Calculated properties

| Compound | Space group | System | Functional | Result | measured |
|---|---|---|---|---|---|
| PtTiO4 | I4_1md, No. 109 | temperature: 300 | r2SCAN+U | κL along c at 300 K (r2SCAN+U, phonon BTE) 21.17 W/m-K | - |
| LiNi3AlO8 | R-3m, No. 166 | temperature: 300 | r2SCAN+U | κL along c at 300 K (r2SCAN+U, phonon BTE) 28.87 W/m-K; relative increase in r²SCAN+U κph at T = 300 K with isotope scattering switched off 2.7 % | - |
| NaCuO2 | C2/m, No. 12 | temperature: 300 | r2SCAN+U | κL along c at 300 K (r2SCAN+U, phonon BTE) 7.46 W/m-K | - |
| Dy2MoO6 | C2/c, No. 15 | temperature: 300 | r2SCAN+U | κL along c at 300 K (r2SCAN+U, phonon BTE) 3.38 W/m-K | - |
| Tl4TiSnO6 | Pmn2_1, No. 31 | temperature: 300 | r2SCAN+U | κL along c at 300 K (r2SCAN+U, phonon BTE) 0.72 W/m-K | - |
| CsCuO | Pnma, No. 62 | temperature: 300 | r2SCAN+U | κL along c at 300 K (r2SCAN+U, phonon BTE) 0.90 W/m-K | - |
| CuAuO2 | P21/c | temperature: 300 | r2SCAN+U | κL along c at 300 K (r2SCAN+U, phonon BTE) 14.93 W/m-K | - |
| anatase TiO2 | I4_1/amd, No. 141 | temperature: 300 | r2SCAN+U | κL along c at 300 K (r2SCAN+U, phonon BTE) 7.11 W/m-K | TiO2 (I41/amd): thermal conductivity 4.3 W/(m K) (film, 345 nm, along c, 295 K, time-domain thermoreflectance) |